Formula; Symmetry; Case; Method; Remark; Result; lab value
cubic Ca2TiBiO6; Fm-3m, no. 225; in the unit cell of Sr2TiBiO6; GGA-PBEsol; -; "average distance from each atom to its closest neighbor 2.158 Å; mean Ca-site bond distance (CN = 12) 2.905 Å"; -
rhombohedral NdLa; R-3m, no. 166; -; MACE-MPA-0 (machine-learned potential); -; formation energy 0.00 eV per atom; -
tetragonal Al3Cu; I4/mmm, no. 139; -; GGA-PBE; -; volume 15.2 Å^3/atom; -
low quartz (SiO2); -; under biaxial strain of -1.2% in the (0001) plane; Tersoff (force field); -; "energy relative to the unstrained structure 1.302 meV/atom; half-trace of the in-plane stress tensor (compression negative) -1.272 GPa"; -
tetragonal PrOCl; P4/nmm, no. 129; -; GGA-PBEsol; -; "a 3.986 Å; lattice parameter c 6.717 Å; density 5.987 g/cc; average distance from each atom to its closest neighbor 2.563 Å"; a = 4.051, c = 6.81 Å (PbFCl type)
monoclinic GeSi3O8; C2, no. 5; -; r²SCAN; -; computed minimum direct band gap 5.537 eV; -
SiGe; I-4m2; -; GGA-PBEsol; -; bulk elastic modulus 82 GPa; -
monoclinic Nb3Co3SnGeSi2; Pm, no. 6; +1% strain applied along the [100] axis; GGA-PBEsol; -; volume 15.2 Å^3/atom; -
rhombohedral CuAlTi2O6; R3, no. 146; (0001) biaxial strain, ε∥ = -2.25%, ε⊥ = 0; GGA-PBEsol; -; wavenumber of the lowest-lying optical phonon at the Brillouin zone centre (negative if imaginary) 113.2 cm⁻¹; -
GePbO2; P4mm; at 3 GPa; GLLB-SC; -; computed electronic band gap 1.43 eV; -
MgGeN2; P21/c; -1% biaxial strain in the (010) plane; GGA-PBE; -; "directionally averaged hole effective mass (harmonic mean) 0.838 m0; energy relative to the unstrained structure 1.424 meV/atom; half-trace of the in-plane stress tensor (compression negative) -1.739 GPa"; -
HfMoO5; C2; -; PET-MAD-S 1.6 (machine-learned potential); -; wavenumber of the lowest-lying optical phonon at the Brillouin zone centre (negative if imaginary) -82.58 cm⁻¹; -
layered LiCoO2; R-3m; -; GGA-PBE; doubtful; static dielectric constant 17.3; -
B2 CoFe; Pm-3m; +2% uniaxial strain along [111]; GGA-PBEsol; -; "electronic DOS in a window of about ±0.2 eV centered on the Fermi energy 0.753 states/eV per atom; Fermi velocity averaged over the Fermi surface 3.698 10⁵ m/s; spin polarisation in the vicinity of the Fermi level -59.28 %; max. atomic spin moment ms 2.726 μ_B; energy relative to the unstrained structure 4.428 meV/atom; uniaxial stress (+ tensile, − compressive) 6.580 GPa"; unstrained CoFe (ordered CsCl type, Pm-3m): ordered moment 3.05 μB (for Fe, approximate)
Hf2ZrV; Imm2; -1% biaxial strain in the (001) plane; GGA-PBE; -; "electronic DOS in a window of about ±0.2 eV centered on the Fermi energy 1.347 states/eV per atom; Fermi velocity averaged over the Fermi surface 2.276 10⁵ m/s; spin polarisation in the vicinity of the Fermi level -29.88 %; max. atomic spin moment ms 1.311 μ_B; energy relative to the unstrained structure 1.021 meV/atom; half-trace of the in-plane stress tensor (compression negative) -0.792 GPa"; -
cubic SnNbO3; Pm-3m, no. 221; -; MACE-MPA-0 (machine-learned potential); -; "polycrystalline P-wave velocity 6.368 km/s; polycrystalline transverse sound velocity 2.694 km/s; Debye temperature from elastic constants 376.6 K"; -
trigonal Ga4TeSe2S; P3m1, no. 156; -; DFT-LDA; -; wavenumber of the lowest-lying optical phonon at the Brillouin zone centre (negative if imaginary) 13.67 cm⁻¹; -
tetragonal GeHf2N4; I-42d, no. 122; -; PET-MAD-S 1.6 (machine-learned potential); -; wavenumber of the lowest-lying optical phonon at the Brillouin zone centre (negative if imaginary) 88.72 cm⁻¹; -
monoclinic Co2GeSi; P2_1, no. 4; -; GGA-PBEsol; -; volume 11.3 Å^3/atom; -
orthorhombic AlB2N3; Fmm2, no. 42; -; r²SCAN+rVV10; doubtful: it includes the strain energy of another functional's geometry; formation energy -1.10 eV per atom; -
trigonal SrMg2Bi2; P-3m1, no. 164; +2.4% strain applied along the [11-20] axis; GGA-PBEsol; -; volume 31.7 Å^3/atom; -
trigonal Ta3V3C2N; P3, no. 143; in the unit cell of Ta3Nb3C2N; DFT-LDA; -; computed electronic band gap 0.00 eV; -
hexagonal diamond Sn; P6_3/mmc, no. 194; P63/mmc starting geometry; GFN1-xTB (tight binding); -; volume 34.5 Å^3/atom; Sn (I41/amd): volume 27.05 Å³/atom (diffraction)
zinc-blende BP; -; -3% strain applied along the [111] axis; GGA-PBEsol; -; volume 11.3 Å^3/atom; unstrained BP (F-43m): volume 11.77 Å³/atom (diffraction)
monoclinic ScCu2InO4; C2/m, no. 12; +1.5% strain applied along the [001] axis; r²SCAN; -; "largest In–ligand distance in the first coordination shell 2.214 Å; average lateral strain -0.360 %"; -
AgZn2InSe4; Cm; -; MACE-MPA-0 (machine-learned potential); -; wavenumber of the lowest-lying optical phonon at the Brillouin zone centre (negative if imaginary) 28.92 cm⁻¹; -
monoclinic Ni2GeSi; P2_1/m, no. 11; under biaxial strain of -1.6% in the (100) plane; GGA-PBEsol; -; "largest Ge–ligand distance in the first coordination shell 2.774 Å; perpendicular strain ε⊥ along the (100) normal 1.990 %"; -
orthorhombic Bi2Te3; Pnma, no. 62; -; GFN1-xTB (tight binding); -; volume 29.1 Å^3/atom; Bi2Te3 (R-3m): volume 33.95 Å³/atom (diffraction)
monoclinic Cs2AgCuO2; C2/m, no. 12; -; MACE-MPA-0 (machine-learned potential); -; volume 28.9 Å^3/atom; -
CuCl2; P-3m1; -; r²SCAN+D3(BJ); -; net magnetic moment μ 0.33 μB per atom; -
rhombohedral InBN2; R3m, no. 160; -; GGA-PBE; -; directionally averaged hole effective mass (harmonic mean) 0.308 m0; -
Lu2NiSn3; P63/mmc; -; GGA-PBE; -; "a 9.564 Å; lattice parameter c 6.937 Å"; -